LaPd3S4 (Pm-3n): calculated and measured properties

Lattice constant a: measured: 6.739 Å (cubic NaPt3O4 type, 300 K, powder XRD); 6.74 Å (NaPt3O4 type, powder diffraction); 6.734 Å (cubic NaPt3O4 type, single crystal, 213 K, single-crystal X-ray diffraction) | calculated: DFT (r2SCAN) 6.764 Å